Calculated properties

HSE06 run on cubic GaO₆Sc₃ (Ia3̄, cubic), carriers: electrons finished: effective mass m* of electrons along the axis of smallest mass from the HSE06 hybrid functional = 0.47 m_0, HSE06 electron effective mass along the heaviest direction = 0.47 m_0, assured HSE06 electron DOS effective mass = 0.46 m_0, N_v*K* (electrons, HSE06) = 1, assured electron Fermi-surface complexity factor N_v*K* at the HSE06 level = 1, smallest HSE06 direct gap between the first and second conduction bands near the band edge = 1.33 eV
r²SCAN run on Ag2ZnSiO4 (Pc) finished: CB to CB+1 separation ΔE at the CBM k-point = 3.45 eV, minimum VB1–VB2 splitting over states near the VBM = 0.00 eV, lowest hole effective mass in any crystal direction = 2.36 m_0, effective hole mass m_h* along the direction of largest mass = 12.6 m_0, splitting between the spin-up and spin-down valence band maxima = 0.00 eV, vertical energy spacing from the valence band edge to the next band below = 0.05 eV
r²SCAN run on CuInSeS (I212121) finished: lowest antisite pair formation energy = 0.87 eV
r²SCAN run on (100) orthorhombic Mg₁₆PS₁₅ surface (Fmm2, orthorhombic) finished: surface energy σ = 0.76 J/m^2
r2SCAN+rVV10 run on La4Bi2Te (I4/mmm) (remark: the magnetic order is undecided) finished: magnetic moment = 0.04 μ_B/atom
r²SCAN run on Hf2Ru12P7 (P-6) finished: ΔE_f = -0.76 eV atom⁻¹
HSE06 run on KMgBi (P4/nmm) finished: computed direct band gap = 1.00 eV, computed E_g (with SOC) = 0.39 eV; vs observed: band gap 0.02 eV (single crystal, 5.2 K, scanning tunnelling spectroscopy)
r2SCAN+rVV10 run on monoclinic CsGaSe₃ (P2₁/c, monoclinic) finished: ΔE_f = -0.94 eV atom⁻¹
r2SCAN+D4 run on trigonal ClIrPr (P3̄m1, trigonal) finished: shear modulus = 16 GPa, E-modulus = 44 GPa
r2SCAN+D4 run on 1T-titanium disulphide (P3̄m1, trigonal) finished: incompressibility = 39 GPa; vs observed: bulk modulus 45.9 GPa (by x-ray diffraction under pressure)
HSE06 run on cubic BiHfKO₆Sr (F4̄3m, cubic) finished: computed E_g = 3.42 eV
HSE06 run on CoCd4In7Sn4As16 (I-4) finished: computed E_g = 0.00 eV
r²SCAN run on tetragonal dititanium nitride (P4/nmm, tetragonal) finished: ΔE_f = -1.37 eV atom⁻¹; vs observed: Ti2N (P42/mnm): formation enthalpy -397.4 kJ/mol (handbook value quoted as experimental)
r²SCAN run on orthorhombic SbTa₂₄W₇ (Fmmm, orthorhombic) finished: mass density = 16.97 g/cm^3, decomposition energy ΔE_d (compound minus competing phases) = 32 meV per atom, atomisation energy per atom = 7.84 eV atom⁻¹, N(E_F) = 0.91 per eV per atom
r²SCAN run on orthorhombic B₂Be₂Nb₃ (Immm, orthorhombic) finished: mass density = 6.68 g/cm^3, decomposition energy ΔE_d (compound minus competing phases) = 6 meV per atom, atomisation energy per atom = 6.23 eV atom⁻¹, N(E_F) = 0.25 per eV per atom
HSE06 run on orthorhombic BaGa₃LaO₇ (Cmm2, orthorhombic) finished: computed direct band gap = 5.09 eV, computed E_g (with SOC) = 5.07 eV